Pr5Si4 (P41212): calculated and measured properties

### Volume
| source | value | notes |
|---|---|---|
| r²SCAN | 27.09 Å³/atom | calculated |
| PBEsol | 25.91 Å³/atom | calculated |
| measured | 25.97 Å³/atom | diffraction |

### Density
| source | value | notes |
|---|---|---|
| PBEsol | 5.82 g/cm³ | calculated |
| r²SCAN | 5.56 g/cm³ | calculated |
| measured | 5.829 g/cm³ | X-ray |